Calculated properties

crystal & space group & system & theory & computed energy gap [eV] & measured \\
\hline
V$_2$AgScO$_7$ & C2 & - & DFT-PBEsol & 1.72 & - \\
Ga$_4$As$_3$Bi & P$\bar{4}$3m & +1.5% shear strain between [001] and [110] & DFT-PBEsol & 0.00 & - \\
Zn$_2$SrRb$_2$S$_4$ & C2/m & - & RS-DDH & 3.90 & - \\
Cl & Cmce & at 1.5 GPa & r2SCAN+D3(BJ) & 2.68 & - \\
Bi$_2$CdGa & Fm$\bar{3}$m & - & HSE12s+SOC & 0.00 & - \\
Pd$_2$Co$_4$Fe$_2$Mn & P3m1 & - & MS0 & 0.00 & - \\
Al$_2$ZnTa & P4/mmm & - & HSE12s & 0.00 & - \\
Sn$_2$Pb$_3$MgSe$_6$ & P3m1 & +2% uniaxial strain along [11-20], other dimensions held & DFT-r2SCAN & 0.26 & - \\
GaInSSe & R3m & -1.6% biaxial strain in the (0001) plane & HSE06+D3 & 1.94 & - \\
B3N2P & Fmm2 & - & rev-vdW-DF2 & 0.25 & - \\
BaSrSe2O8 & P-3m1 & - & DFT-PBEsol & 3.67 & - \\
CrV$_6$Ge & Pm$\bar{3}$ & at 3 GPa & r2SCAN-L & 0.00 & - \\
Ni$_5$Fe & Pmmm & +1.12% shear strain between [001] and [010] & DFT-PBEsol & 0.00 & - \\
Li$_2$NiFe & P4mm & - & DFT (LDA) & 0.00 & - \\
cubic antiperovskite Ca$_3$GeO & Pm$\bar{3}$m & +3% biaxial strain in the (001) plane, other dimensions held & DFT-HSE06 & 0.40 & Ca3GeO (Imma): optical gap = 0.8 eV (from a Tauc plot for a direct gap, at room temperature, by diffuse reflectance, on a pressed powder) \\
MoCa$_2$O$_5$ & C2 & -1.5% biaxial strain in the (001) plane & DFT-HSE06 & 4.58 & - \\